1. monoclinic FePtCuNi2 (No. 6), Pm-type order, 43% pairs of dissimilar atoms: MACE-MPA-0 (machine-learned potential) formation energy 0.01 eV/atom
2. tetragonal Sc5Sb4Se (No. 87), cell parameters taken from Sc5Sb4Te: r²SCAN elastic constant C33 143.8 GPa, elastic constant C44 32.40 GPa, Poisson's ratio (Hill average) 0.228, longitudinal speed of sound in a polycrystal 4.746 km/s, transverse speed of sound in a polycrystal 2.816 km/s, elastic Debye temperature 315.7 K
3. monoclinic benzene (C6H6) (P21/c): r2SCAN+D3(BJ) lowest optical phonon at the zone centre (negative if imaginary) 38.75 cm⁻¹
4. trigonal Sn3SeTe2 (No. 164), P-3m1-type order, 17% pairs of dissimilar atoms: DFT-LDA (remark: doubtful: it includes the strain energy of another functional's geometry) energy relative to the P-3m1 order with 33% unlike pairs 1.223 meV/atom
5. monoclinic CaGaF5 (No. 12): mBJ theoretical band gap 9.58 eV
6. monoclinic C2N2O6S2 (No. 15), P = 6 GPa: DFT-LDA mean electron effective mass 2.65 m_e
7. Pb4Ga4GeS12 (P-421c), +3.6% biaxial strain in the (001) plane: evGW0@PBEsol theoretical band gap 3.23 eV; vs experimental value: unstrained Pb4Ga4GeS12 (P-421c): band gap 2.35 eV (optical spectrum)
8. tetragonal RhSn2 (No. 140), (110) in-plane biaxial strain of +1%: MGGAC density of states within about 0.2 eV of the Fermi level 0.388 states/eV per atom
9. orthorhombic SrPbGeSe4 (No. 40), strained +3.6% in shear between [100] and [010]: DFT-LDA energy relative to the unstrained cell 1.693 meV/atom, shear stress 0.567 GPa
10. AuAg2Sn4 (C2/m), -1.5% biaxial strain in the (001) plane: r²SCAN theoretical band gap 0.00 eV
11. orthorhombic UAs2 (No. 62), (100) in-plane biaxial strain of +3.6%: SevenNet-0 (machine-learned potential) energy relative to the unstrained cell 17.64 meV/atom, mean in-plane stress, positive in tension 3.458 GPa
12. trigonal ScAgNiGa (No. 164): PET-OMat-S (machine-learned potential) bulk modulus 101 GPa
13. orthorhombic WIrO4 (No. 65), (100) in-plane biaxial strain of -1%: PET-OMAD-S (machine-learned potential) volume 10.8 Å³/atom
14. trigonal Mg5HgS4Te2 (No. 156): HSE formation energy -1.11 eV/atom
15. CsMnVF6 (P-31c): GGA-PBEsol volume 18.3 Å³/atom
16. AlAsSiS (P3m1), +0.5% biaxial strain in the (0001) plane: rev-vdW-DF2 mean electron effective mass 0.50 m_e